Calculated properties

With rev-vdW-DF2, we obtain for the (010) surface plane of orthorhombic Sr3As4 (space group Fdd2, #43) (t_film = 4.4 Å) an electron affinity of 2.49 eV. With GGA-PBE, we obtain for the (11-20) surface plane of trigonal Ge2SiC (space group P3m1, #156) (t_film = 7.0 Å) an electron affinity of 4.36 eV. With HSE06@PBE, we obtain for the (111) surface plane of vacancy-ordered double perovskite rubidium hexachlorotellurate (t_film = 6.1 Å) an electron affinity of 3.16 eV. With PBE+D3(BJ), we obtain for a sheet of Mo2SSe3 (space group P2/m) (2 layers) an electron affinity of 3.83 eV. Calculations on a free-standing 2D crystal of monoclinic TeSeO6 (space group C2, #5) (number of layers: 2) with HSE06@PBE yield an electron affinity of 6.24 eV. Calculations on the (11-20) surface plane of rhombohedral InGa2AlSb4 (space group R3m, #160) (t_film = 4.4 Å) with GGA-PBEsol yield an electron affinity of 3.82 eV. With HSE06@PBE, we obtain for a free-standing 2D crystal of trigonal WSSe (space group P-3m1, #164) (number of layers: 2) an electron affinity of 3.11 eV. With GGA-PBEsol, we obtain for the (10-11) surface plane of trigonal GeS2 (germanium disulfide) (space group P3221, #154) (t_film = 8.0 Å) an electron affinity of 5.60 eV. With HSE, we obtain for a free-standing 2D crystal of In3GaSe3Te (remark: doubtful) an electron affinity of 3.76 eV. With r²SCAN, we obtain for the (100) surface of SnGeO4 (space group I-4m2) (5.8 Å film) an electron affinity of 4.83 eV. Calculations on the (001) surface plane of t-lanthanum niobate (t_film = 8.6 Å) with vdW-DF2 yield an electron affinity of 3.42 eV. Calculations on the (11-20) surface plane of trigonal BeZnO2 (space group P3m1, #156) (t_film = 5.9 Å) with optB86b-vdW yield an electron affinity of 3.81 eV. Calculations on the (11-20) surface plane of trigonal InAlAsSb (space group P3m1, #156) (t_film = 10.8 Å) with GGA-PBE yield an electron affinity of 4.13 eV. Calculations on a sheet of Mo2S3Te (space group P21/m) (2 layers) with PBE+D3(BJ) yield an electron affinity of 4.80 eV. With GGA-PBE, we obtain for a free-standing 2D crystal of alpha-germanium selenide (space group Pnma, #62) (number of layers: 2) an electron affinity of 3.50 eV. In the lab, GeSe (Pnma) shows an electron affinity of 4.27 eV (ionisation energy less the band gap). Calculations on a free-standing 2D crystal of tetragonal bismuth oxybromide (space group P4/nmm, #129) (1L) with PBEsol+D3 yield an electron affinity of 4.87 eV. With PW91, we obtain for the (010) surface of GaAlS3 (space group Cc) (6.4 Å film) an electron affinity of 3.70 eV. Calculations on the (10-10) surface of wurtzite CdS (space group P63mc) (3.6 Å film) with GGA-PBEsol yield an electron affinity of 3.77 eV. As measured, CdS (P63mc) has an electron affinity of 4.5 eV (n-type). Calculations on the (11-20) surface plane of rhombohedral KYF4 (potassium yttrium tetrafluoride) (space group R-3m, #166) (t_film = 10.1 Å) with GGA-PBEsol yield an electron affinity of 1.14 eV. With optB86b-vdW, we obtain for a sheet of BN (space group P-6m2) (3 layers) an electron affinity of 1.53 eV. Measurements on BN (cubic, F-43m) find an electron affinity of -0.3 eV. With r2SCAN+D4, we obtain for a free-standing 2D crystal of monoclinic InSb3Se2Te4 (space group Pm, #6) (number of layers: 2) (remark: doubtful) an electron affinity of 4.45 eV. With TPSS, we obtain for the (11-20) surface plane of trigonal AlBN2 (space group P3m1, #156) (t_film = 5.7 Å) an electron affinity of 2.48 eV. Calculations on the (11-20) surface of Pb5SSe2Te2 (space group R3m) (4.4 Å film) with vdW-DF-C09 yield an electron affinity of 3.37 eV. Calculations on a free-standing 2D crystal of trigonal GeSe2 (germanium diselenide) (space group P-3m1, #164) (1L) with RPBE+D3 yield an electron affinity of 5.21 eV. Calculations on the (100) surface plane of orthorhombic LuCrO3 (lutetium chromite) (space group Pnma, #62) (t_film = 5.5 Å) with GGA-PBEsol (remark: not the ground state) yield an electron affinity of 3.57 eV. With DFT-LDA, we obtain for a free-standing 2D crystal of CdI2-type hafnium disulfide (1L) an electron affinity of 5.41 eV. With HSE06@PBE, we obtain for the (10-10) surface plane of trigonal Cs2ZrF6 (cesium hexafluorozirconate) (space group P-3m1, #164) (t_film = 21.4 Å) an electron affinity of 0.54 eV. With HSE06@PBE, we obtain for the (110) surface plane of cubic Cs2MoTlF6 (space group Fm-3m, #225) (t_film = 13.5 Å) an electron affinity of 1.85 eV. Calculations on a free-standing 2D crystal of rhombohedral Sb2SeTe2 (space group R3m, #160) (number of layers: 3) with PBE+D3(BJ) (remark: doubtful) yield an electron affinity of 5.11 eV. Calculations on a free-standing 2D crystal of ordered MgI0.75Br1.25 with r2SCAN+rVV10 yield an electron affinity of 1.97 eV. With r²SCAN, we obtain for the (11-20) surface of Al2PAs (space group R3m) (15.8 Å film) an electron affinity of 4.38 eV. With GGA-PBEsol, we obtain for the (100) surface plane of monoclinic ZnSiO3 (zinc metasilicate) (space group C2/m, #12) (t_film = 17.6 Å) an electron affinity of 4.84 eV.